First-principles data

* C$_4$H$_9$Cl$_2$F$_3$O$_3$PSeSb (#14), lattice parameters set to C$_4$H$_9$Cl$_2$F$_3$O$_3$PSSb values: HISS+SOC calculated bandgap energy 4.94 eV
* Y4In2O (P21/m): MACE-MPA-0 (machine-learned potential) shear modulus (VRH average) 22.96 GPa, VRH-averaged elastic modulus E 59.37 GPa, Hill-averaged Poisson ratio 0.293, aggregate compressional wave velocity V$_P$ 3.815 km/s, S-wave velocity of the polycrystalline material 2.065 km/s, elastic-constant Debye temperature T$_D$ 230.1 K
* Bi$_2$NaS$_3$F (#11): B3PW91 absorption edge at α = 10 μm⁻¹ 3.287 eV, reflectivity at 589 nm 26.19 %, RI at 589 nm 3.097, extinction coefficient at 589 nm 0.000, RI at 193 nm 1.402, extinction coefficient at 193 nm 2.477
* Fe2Pt3Pd7 (C2/m), +5.4% shear strain between [010] and [100]: vdW-DF-cx net spin moment 0.74 μB per atom
* CrLi$_2$Br$_4$ (#12), +0.8% equibiaxial strain in (010): vdW-DF-C09 net spin moment 0.00 μB per atom
* NbSrPO$_2$ (#123): GGA-PBEsol mean atomic volume 16.3 Å³/atom
* AuRbSe (#63), -1% equibiaxial strain in (001): GGA-PBEsol lattice parameter a 6.695 Å, cell length b 8.277 Å, cell length c 6.851 Å, volumetric mass density 6.323 g/cm³, average nearest-neighbor distance ⟨d$_{NN}$⟩ 2.749 Å, shortest center-to-vertex distance in the Rb coordination polyhedron 3.402 Å; vs measured: AuRbSe (Cmcm): a = 6.782, b = 8.332, c = 6.744 Å (diffraction, on the paper's own axes)
* VAg$_3$Sc$_3$Se$_8$ (#166): r²SCAN mean atomic volume 22.7 Å³/atom
* GaIn$_3$BP$_5$ (#160): GGA-PBEsol D(E) averaged from about 0.2 eV below to about 0.2 eV above E$_F$ 0.033 states/eV per atom
* LiRbGeF$_6$ (#149), +2% equibiaxial strain in (11$\bar{2}$0): HSE06+BSE lowest direct exciton binding energy 3.211 eV, E$_{opt}$ (first bright exciton) 6.251 eV, absorption edge at α = 10 μm⁻¹ 6.079 eV, reflectivity at 589 nm 3.204 %, RI at 589 nm 1.436
* GaKGeO$_4$ (#82): r²SCAN effective mass of electrons 0.44 mₑ
* hafnium pentatelluride (HfTe$_5$) (#63): rVV10 mean atomic volume 34.6 Å³/atom; vs measured: volume = 32.95 Å³/atom (diffraction)
* Sn$_4$HfS$_8$Se$_2$ (#12), -1.5% equibiaxial strain in (001): SevenNet-l3i5+D3(BJ) (machine-learned potential) mean atomic volume 22.6 Å³/atom
* W$_2$Ta$_5$ (#12), -1% equibiaxial strain in (001): r²SCAN longest W–X distance (X = first-shell neighbor) 2.815 Å, ε$_{zz}$ (z normal to the (001) plane) 0.943 %
* MoMg$_2$O$_4$ (#15): r²SCAN largest on-site spin moment 1.627 μB
* Cd4SSe3 (Pmm2): GGA-PBEsol mean atomic volume 27.2 Å³/atom
* IrRhMo$_4$WTa (#25): GGA-PBEsol calculated bandgap energy 0.00 eV
* Mg2CdZnS4 (P3m1): DSH calculated bandgap energy 3.72 eV
* HgAgSI (#51), ε$_{biax}$ = +2.4% in the (001) plane, all other strains zero: r²SCAN calculated bandgap energy 1.58 eV
* NiW$_3$B$_3$ (#63): GGA-PBE calculated E$_g$ sampled on the k-grid (possibly larger than the full-zone gap, set to 0 when less than 0.1 eV) 0.00 eV
* Al$_4$MgRh$_5$ (#123): r²SCAN D(E) averaged from about 0.2 eV below to about 0.2 eV above E$_F$ 0.173 states/eV per atom
* V5Fe (Cmmm): HSE formation energy per atom 0.06 eV per atom
* Fe5Al2C3 (R-3m): SevenNet-l3i5 (machine-learned potential) mean atomic volume 10.1 Å³/atom
* Rh4PtSi2 (R-3m): MACE-MPA-0 (machine-learned potential) mean atomic volume 14.5 Å³/atom
* Al$_8$PAs$_5$Sb$_2$ (#160), +1% equibiaxial strain in (11$\bar{2}$0): PET-OMat-S (machine-learned potential) strain energy 2.002 meV per atom, mean in-plane normal stress in the tension-positive convention 1.301 GPa
* MnNF (#31), at 4 GPa: GGA-PBEsol (remark: doubtful: it relaxed to a cell whose proportions differ from the given one's by over 8%) calculated bandgap energy 0.00 eV
* Al$_7$Cu$_2$Pt$_5$ (#65), -0.8% equibiaxial strain in (001): SOGGA mean atomic volume 13.7 Å³/atom
* Ni$_9$Co$_2$As (#123): PET-OMat-S (machine-learned potential) shear modulus (VRH average) 76.45 GPa, VRH-averaged elastic modulus E 201.8 GPa, elastic stiffness coefficient c$_{11}$ 258.8 GPa, elastic stiffness coefficient c$_{12}$ 152.2 GPa, elastic stiffness coefficient c$_{13}$ 152.9 GPa, elastic stiffness coefficient c$_{33}$ 248.8 GPa
* CmPt$_2$ (#227): WC net spin moment 2.31 μB per atom
* SnZr$_2$SSe$_5$ (#156): r²SCAN+D3(BJ) reciprocal of the direction-averaged inverse hole effective mass 0.315 mₑ
* Ag$_{14}$RhCo (#65): DFT-LDA D(E) averaged from about 0.4 eV below to about 0.4 eV above E$_F$ 0.595 states/eV per atom, spin polarization around the Fermi energy -40.41 %, largest on-site spin moment 1.625 μB
* ordered Hf$_{0.25}$Zr$_{0.75}$Se$_3$ (#8), +3% uniaxial deformation along [010], cell otherwise fixed: r²SCANh calculated minimum direct energy gap 1.658 eV